At the MACE-MPA-0 (machine-learned potential) level, AsMnSbTi (space group P3m1) shows a heat of formation of -0.41 eV per atom.

At the DFT-PBEsol level, AlGaO3 (space group Pnma) (on the lattice of ScGaO3) shows a calculated smallest direct gap of 1.867 eV. As measured, AlGaO3 (alloy, R-3c) has a band gap of 6.45 eV (film, XPS energy-loss onset).

According to DFT-PBEsol, ordered In0.75Ga0.25N (space group Pm) (remark: without LO-TO splitting) has a highest phonon wavenumber at q = 0 (without LO–TO splitting) of 610 cm⁻¹.

According to DFT-PBE, Hf2NbO8Zr (space group P-4m2) (remark: doubtful: it includes the strain energy of another functional's geometry) has a heat of formation of -3.20 eV per atom.

At the DFT-PBEsol level, GaVS4 (space group Cmmm) shows an atomic volume of 18.3 A^3/atom.

According to vdW-DF-C09, Ba2O6RuTa (space group Fm-3m) has a calculated bandgap of 0.00 eV.

According to DFT (LDA), Sb2Se3 (space group Pnma) (uniaxial [010] strain of +3%, laterally clamped) (remark: doubtful) has a me* of 0.23 mₑ. In the lab, unstrained Sb2Se3 (Pnma) shows an electron mass of 2.2 m_e.

According to SevenNet-0+D3(BJ) (machine-learned potential), HfS7SeSn3 (space group Pm) (-1% [100] uniaxial strain) has a strain energy per atom of 0.600 meV per atom and a uniaxial stress σ (positive in tension) of -0.858 GPa.

At the r²SCAN+rVV10 level, ordered InTe0.5Se0.5 (space group R3m) shows an atomic volume of 32.7 A^3/atom.

At the SevenNet-l3i5 (machine-learned potential) level, CaGeLi2O4 (space group I-42m) (-0.5% isotropic strain within the (001) plane) shows an atomic volume of 11.3 A^3/atom. Experimentally, unstrained CaGeLi2O4 (I-42m) has a volume of 10.89 Å³/atom (diffraction).

According to DFT (LDA), Sb3ScSeTe5 (space group Pm) has a harmonic mean of the directional hole effective masses of 0.110 mₑ.

According to PBE+D3(BJ), zincblende BiGa has a heat of formation of 0.06 eV per atom.